formula & symmetry & case & theory & remark & result & expt. \\
\hline
HfNb₂C₂ & C2/m & substitutional Na on the Hf site, site fraction 1/7 & DFT-LDA & doubtful: it includes the strain energy of another functional's geometry & substitution energy 4.6 eV & - \\
HfTiPdCu & P4mm & - & DFT (PBEsol) & doubtful & mean Fermi velocity 3.766 10⁵ m/s & - \\
Rb₂Mg₃GeP₄ & C222 & neutral interstitial He, 30-atom host supercell, chemical potentials taken from the elemental phases & DFT (r2SCAN) & - & formation energy 0.5 eV & - \\
NiAs-type AlAs & P63/mmc & - & DFT-LDA & - & density of states within about 0.4 eV of the Fermi level 0.216 states/eV per atom & - \\
LaNi2Ga & R-3m & - & DFT (PBEsol) & - & formation energy -0.5 eV per atom & - \\
alpha-boron & R-3m & - & SOGGA & - & volume 7 Å³ per atom & volume = 7.32 Å³/atom (diffraction) \\
La2CuZn4Al3 & P-4m2 & Cd substituting for Al (4-fold site), 6.67% Cd & mBEEF & - & density of states within about 0.4 eV of the Fermi level 0.451 states/eV per atom & - \\
NiAs-type BaO & P63/mmc & Br substituting for O, 6.25% Br & r2SCAN+D3(BJ)-ATM & doubtful & net spin moment of the cell 0.092 μB; largest spin moment on one atom 0.003 μB & - \\
SrAuAg2 & R3m & Cd substituting for Ag (10-fold site), 1 in 16 & DFT (PBEsol) & - & density of states within about 0.4 eV of the Fermi level 0.349 states/eV per atom & - \\
Cs₃LaI₆ & P4₂/m & substitutional Br on the I site (5-fold site), site fraction 1/24 & vdW-DF3-opt2 & doubtful: it includes the strain energy of another functional's geometry & substitution energy -0.4 eV & - \\
Sc₂ZnAl₃ & Pmm2 & - & hybrid DFT (HSE06) & - & formation energy -0.5 eV per atom & - \\
HfZr₃Ti₄N₄ & Pm & neutral Zr interstitial, 24-atom host supercell, chemical potentials taken from the elemental phases & r2SCAN+rVV10 & - & formation energy 4.8 eV & - \\